We ran HSE06 hybrid DFT on VLi$_3$O$_4$ (Cmcm, no. 63) and found that its computed direct gap E$_g$^dir is 5.70 eV. When VLi3O4 (Pmn21) is measured, the optical gap is 3.87 eV (single crystal, UV-visible transmission edge). We ran r2SCAN+rVV10 on TcTaTi (I4mm, no. 107) and found that its atomic volume is 15.9 Å3/atom. We ran r2SCAN meta-GGA on Cu$_2$KP (R$\bar{3}$m, no. 166) and found that its magnetization M is 0.00 μB/atom. When Fe$_5$LiO$_8$ (R3m, no. 160) is calculated with r2SCAN+U, the atomic volume is 10.5 Å3/atom. Measurements on Fe5LiO8 (P4332) find a volume of 10.32 Å³/atom (diffraction). We ran r2SCAN meta-GGA on BaTiWO6 (P321) and found that its E$_{form}$ is -3.00 eV atom⁻¹. We ran r2SCAN meta-GGA on AuNa$_5$O$_3$ (Cccm, no. 66) and found that its crystal density is 4.64 g/cm3, its E$_{hull}$ (compound itself excluded from the hull) is 11 meV/atom and its cohesive energy of the solid is 3.17 eV atom⁻¹. We ran r2SCAN meta-GGA on CdAuZr (P$\bar{6}$2m, no. 189) and found that its magnetization M is 0.19 μB/atom. When Si (I$\bar{4}$2d, no. 122) is calculated with LAK, the computed band-gap energy is 1.49 eV. Experiment gives Si (diamond structure, Fd-3m) a band gap of 1.1 eV (0 K). When Ti$_2$ScLiO$_6$ (Pmc2$_1$, no. 26) is calculated with AFQMC on the volume (with the RPA's size correction and r2SCAN's curve), the equilibrium volume V$_0$ from auxiliary-field QMC is 10.10 Å3/atom. When CaB$_2$C$_2$ (I4/mcm, no. 140) is calculated with r2SCAN meta-GGA, the atomic volume is 10.6 Å3/atom. We ran r2SCAN meta-GGA on Be$_2$Li$_{11}$N$_5$ (R3m, no. 160) and found that its magnetization M is 0.00 μB/atom. We ran r2SCAN meta-GGA on CdHg$_4$ (P2$_1$3, no. 198) and found that its magnetization M is 0.00 μB/atom. When Fe$_4$HoBaO$_7$ (C2, no. 5) is calculated with r2SCAN+U (remark: 4f moments left out), the highest magnetic moment on any atom is 3.54 μB, the saturation magnetisation μ_0M_s is 0.00 T and the ferromagnetic stabilization energy relative to the lowest competing magnetic order is -47 meV per magnetic atom. When monoclinic CrF5Ti (C2/c, #15) is calculated with r2SCAN+rVV10, the highest magnetic moment on any atom is 3.05 μB, the saturation magnetisation μ_0M_s is 0.00 T and the ferromagnetic stabilization energy relative to the lowest competing magnetic order is -2 meV per magnetic atom. Experimentally, it has a saturation moment per atom of 0.254 μB (spontaneous, extrapolated to 0 K). We ran r2SCAN meta-GGA on ReRuBr$_2$Cl$_4$ (C2/m, no. 12) and found that its computed band-gap energy is 0.55 eV. When Na$_2$Se (I4$_1$/acd, no. 142) is calculated with r2SCAN+rVV10, the crystal density is 2.84 g/cm3, the E$_{hull}$ (compound itself excluded from the hull) is 72 meV/atom and the cohesive energy of the solid is 2.84 eV atom⁻¹. When Na2Se (CaF2 type, Fm-3m) is measured, the density is 2.58 g/cm³. When Na2Se (Fm-3m) is measured, the cohesive energy is 2.72 eV per atom (heats of formation). We ran HSE06 hybrid DFT on VCs$_2$P$_2$ (Ibam, no. 72) and found that its computed band-gap energy is 0.66 eV. We ran r2SCAN meta-GGA on InTlRb$_2$H$_4$ (Amm2, no. 38) and found that its magnetization M is 0.00 μB/atom. We ran r2SCAN+U on BaFeGe2O6 (C2/c) and found that its E$_{form}$ is -2.17 eV atom⁻¹. When hexagonal Mg$_3$BN$_3$ is calculated with r2SCAN meta-GGA, the crystal density is 2.41 g/cm3, the E$_{hull}$ (compound itself excluded from the hull) is 16 meV/atom and the cohesive energy of the solid is 4.71 eV atom⁻¹. Experimentally, it has a density of 2.39 g/cm³ (hexagonal, Mg3BN3(I), low-pressure phase). We ran r2SCAN+rVV10 on NaC$_6$ (P6$_3$/mmc, no. 194) and found that its crystal density is 2.18 g/cm3, its E$_{hull}$ (compound itself excluded from the hull) is 18 meV/atom, its cohesive energy of the solid is 6.75 eV atom⁻¹ and its Fermi-level density of states is 0.23 per eV per atom. When Na$_2$KBP$_2$ (I4/mmm, no. 139) is calculated with HSE06 hybrid DFT, the computed direct gap E$_g$^dir is 2.50 eV. When Mo$_6$Os$_2$Rb$_2$O$_{27}$ (P$\bar{3}$, no. 147) is calculated with r2SCAN+U, the crystal density is 3.77 g/cm3 and the E$_{hull}$ (compound itself excluded from the hull) is 17 meV/atom. We ran r2SCAN meta-GGA on Au$_2$Rb$_3$Br (Cmmm, no. 65) and found that its crystal density is 5.17 g/cm3, its E$_{hull}$ (compound itself excluded from the hull) is 24 meV/atom and its cohesive energy of the solid is 2.59 eV atom⁻¹.